Rb3Ti3Te11 (P21/c): theory against experiment

Volume: calculated: r2SCAN+rVV10 34.91 Å³/atom | experiment: 34.52 Å³/atom (153 K, diffraction)